Calculations on the cesium titanium oxide Cs₂TiO₃ (Cmcm) with r2SCAN meta-GGA yield a calculated VBM–CBM gap of 3.9 eV.
Calculations on LuO(OH) (Pnma) with HSE06 hybrid DFT yield a calculated VBM–CBM gap of 5.6 eV.
Calculations on CuZn14Ga3Al6TaV7N32 (P1) with HSE06 hybrid DFT yield a calculated VBM–CBM gap of 2.2 eV.
Calculations on B₆PoO₁₂ (R3̄) with r2SCAN meta-GGA yield a calculated VBM–CBM gap of 2.4 eV.
Calculations on Na₂SiO₃ (Cmc2₁) with HSE06 hybrid DFT yield a calculated VBM–CBM gap of 5.7 eV.
Calculations on Y₂AlO₄I (Pbcm) with HSE06 hybrid DFT yield a calculated VBM–CBM gap of 5.0 eV.
With r2SCAN+D3, we obtain for RbNa(HNO₃)₆(NO₃)₂ (R3) a calculated VBM–CBM gap of 3.8 eV.
With HSE06 hybrid DFT, we obtain for Na2Y14RhO14I14Br5 (P-1) a calculated VBM–CBM gap of 2.1 eV.
With r2SCAN meta-GGA, we obtain for the gallium tin iodide GaSnI₄ (C2/m) a calculated VBM–CBM gap of 2.2 eV.
Calculations on the barium tungsten sulfide BaWS₄ (I4₁/a) with HSE06 hybrid DFT yield a calculated VBM–CBM gap of 2.3 eV.
Calculations on Ba2Y2O5 (C2/m) with HSE06 hybrid DFT yield a calculated VBM–CBM gap of 4.3 eV.
With r2SCAN meta-GGA, we obtain for CdZn3In2Al2As4S4 (Cmm2) a calculated VBM–CBM gap of 1.2 eV.
With r2SCANh, we obtain for KMg₇Zn₁₅GaN₁₆ (P3m1) a calculated VBM–CBM gap of 1.2 eV.
Calculations on the zirconium tin tantalum oxide Zr₄SnTa₂O₁₄ (C2/c) with HSE06 hybrid DFT yield a calculated VBM–CBM gap of 3.3 eV.
Calculations on Ca₄SnSiO₄ (Pmn2₁) with HSE06 hybrid DFT yield a calculated VBM–CBM gap of 1.9 eV.
Calculations on BaBeH₂F₂ (Pnma) with r2SCAN0 yield a calculated VBM–CBM gap of 6.3 eV.
Calculations on Li₂BaSrGa₂N₄ (P2₁/c) with r2SCAN+rVV10 yield a calculated VBM–CBM gap of 2.2 eV.
With HSE06 hybrid DFT, we obtain for NaBi₇Cu₇RuO₈Se₈ (Pm) a calculated VBM–CBM gap of 0.8 eV.
Calculations on the aluminum vanadium oxide Al₃VO₆ (R3̄) with HSE06 hybrid DFT yield a calculated VBM–CBM gap of 2.4 eV.
Calculations on CsCuZrSe₂S (Cmcm) with r2SCAN meta-GGA yield a calculated VBM–CBM gap of 0.7 eV.
With HSE06 hybrid DFT, we obtain for PtSnSbS₄Cl₃ (P1̄) a calculated VBM–CBM gap of 2.2 eV.
With HSE06 hybrid DFT, we obtain for MnAsO4 (P21/c) a calculated VBM–CBM gap of 3.1 eV.
With r2SCAN+rVV10, we obtain for Li3GaGeSe5 (Cc) a calculated VBM–CBM gap of 2.1 eV.
With HSE06 hybrid DFT, we obtain for the copper sulfide Cu₂S (Cmcm) a calculated VBM–CBM gap of 0.6 eV. In experiments on Cu2S (P21/c), the band gap is 1.2 eV (indirect).
Calculations on wurtzite-derived Zn₃MoN₄ with evGW0 yield a calculated VBM–CBM gap of 3.5 eV.
With G0W0 with spin-orbit coupling, we obtain for Ac₃SbTe₃ (P2₁3) a calculated VBM–CBM gap of 1.5 eV.
Calculations on VO (Cmcm) with r2SCAN+U yield a calculated VBM–CBM gap of 2.5 eV.
With HSE06 hybrid DFT, we obtain for Na₃Mg₄Au₃Sb₂O₁₂ (C2/m) a calculated VBM–CBM gap of 1.9 eV.
Calculations on MgGa2N2 (P63/mmc) with HSE06 hybrid DFT yield a calculated VBM–CBM gap of 2.5 eV.
With HSE06+D3, we obtain for the gallium aluminum oxide GaAlO₃ (R3̄) a calculated VBM–CBM gap of 6.3 eV. In experiments on GaAlO3 (alloy, R-3c), the band gap is 6.45 eV (film, XPS energy-loss onset).
With HSE06 hybrid DFT, we obtain for BaNbSbO6 (P312) a calculated VBM–CBM gap of 4.1 eV.
With HSE06 hybrid DFT, we obtain for Cs₄Li₂MgHfAs₄ (I4̄2m) a calculated VBM–CBM gap of 1.6 eV.